Computed values

## NaSr2OsS6 in Fm-3m, No. 225, at 6 GPa
PW91 results
DOS near E_F (about ±0.2 eV): 0.771 states/eV per atom

## GeSc2Se2Te2 in R3m, No. 160, +3% biaxial strain in the (0001) plane, other dimensions held
rVV10 results
DOS near E_F (about ±0.2 eV): 0.252 states/eV per atom
⟨σ_∥⟩ (tension positive): 2.748 GPa

## AlB2-type vanadium diboride
DFT-PBEsol results
DOS near E_F (about ±0.2 eV): 0.391 states/eV per atom
⟨v_F⟩: 5.032 10⁵ m/s

## Ag4CuNiSn2 in Pm, No. 6, -3.6% biaxial strain in the (001) plane, other dimensions held
DFT-PBEsol results
DOS near E_F (about ±0.2 eV): 0.374 states/eV per atom

## ZrTiGeSi3 in C2, No. 5, -3% biaxial strain in the (001) plane, other dimensions held
DFT (r2SCAN) results
DOS near E_F (about ±0.2 eV): 0.327 states/eV per atom

## TaNbC2 in P4/mmm, No. 123, -1.5% biaxial strain in the (110) plane
DFT-PBEsol results
DOS near E_F (about ±0.2 eV): 0.325 states/eV per atom
⟨v_F⟩: 8.801 10⁵ m/s
E_strain: 14.55 meV/atom
⟨σ_∥⟩ (tension positive): -13.98 GPa

## GaAlNP in Pmm2, No. 25
DFT-PBEsol results
remark: doubtful
DOS near E_F (about ±0.2 eV): 0.048 states/eV per atom

## NiPt in P-6m2, No. 187, +1.2% uniaxial strain along [0001]
vdW-DF-C09 results
DOS near E_F (about ±0.2 eV): 1.788 states/eV per atom
⟨v_F⟩: 2.430 10⁵ m/s
spin polarisation near the Fermi level: -75.86 %
highest spin moment of any atom: 0.800 μ_B
axial stress under uniaxial loading (tensile positive): 3.790 GPa
expt.: unstrained Ni0.5Pt0.5 (alloy, Fm-3m): ordered moment = 0.28 μB (for Ni, magnetic diffuse neutron scattering)

## Hf2TiMoN4 in P4mm, No. 99
DFT (r2SCAN) results
DOS near E_F (about ±0.2 eV): 0.469 states/eV per atom

## ThCr2Si2-type SrPd2Sb2 in I4/mmm, No. 139, +0.75% biaxial strain in the (001) plane
DFT-PBEsol results
DOS near E_F (about ±0.2 eV): 0.371 states/eV per atom
E_strain: 0.874 meV/atom
⟨σ_∥⟩ (tension positive): 0.779 GPa

## MnPtAgSn in F-43m, on the lattice of MnPtAgGe
DFT-PBE results
DOS near E_F (about ±0.2 eV): 0.313 states/eV per atom
⟨v_F⟩: 6.821 10⁵ m/s
spin polarisation near the Fermi level: -0.35 %
highest spin moment of any atom: 3.997 μ_B

## ZrW2N3 in Immm
DFT-PBEsol results
DOS near E_F (about ±0.2 eV): 0.444 states/eV per atom

## ZrSi4C3Ge2 in R3m, No. 160, at 8 GPa
DFT (LDA) results
DOS near E_F (about ±0.2 eV): 0.242 states/eV per atom

## PtPdSi in Amm2, No. 38, +0.8% biaxial strain in the (001) plane
DFT-PBEsol results
DOS near E_F (about ±0.2 eV): 0.219 states/eV per atom
E_strain: 1.026 meV/atom
⟨σ_∥⟩ (tension positive): 1.493 GPa

## AuNiO2 in P-4m2, No. 115, +3.6% uniaxial strain along [110]
DFT-PBEsol results
DOS near E_F (about ±0.2 eV): 0.653 states/eV per atom
E_strain: 2.249 meV/atom
axial stress under uniaxial loading (tensile positive): 1.812 GPa

## KSnAs in P63/mmc, No. 194, on the lattice of KZnAs
DFT (LDA) results
remark: doubtful
DOS near E_F (about ±0.2 eV): 0.494 states/eV per atom